tetragonal GaZn2LiS4 in I-42m, No. 121 / SevenNet-0 (machine-learned potential) / volume per atom: 20 A^3/atom
triclinic Sr2Ba4Se3Te3 in P-1, No. 2 / DFT-PBEsol / volume per atom: 36 A^3/atom
K3H2F in P-3m1 / mBEEF / volume per atom: 22 A^3/atom
orthorhombic ZnHgCd2Se4 in Pmm2, No. 25 / OFR2 / volume per atom: 27 A^3/atom
fluorite-type CoSi2, under biaxial strain of -1% in the (001) plane / DFT (LDA) / volume per atom: 12 A^3/atom; vs lab value: unstrained CoSi2 (Fm-3m): volume = 12.87 Å³/atom (diffraction)
Pt3Pd2Cu in P-3m1 / DFT-HSE06 / volume per atom: 15 A^3/atom
tetragonal Sn3PtBa in I4mm, No. 107 / r2SCAN+rVV10 / volume per atom: 27 A^3/atom
SnGe8Pb3 in Pmm2, at 1 GPa / DFT-r2SCAN / volume per atom: 28 A^3/atom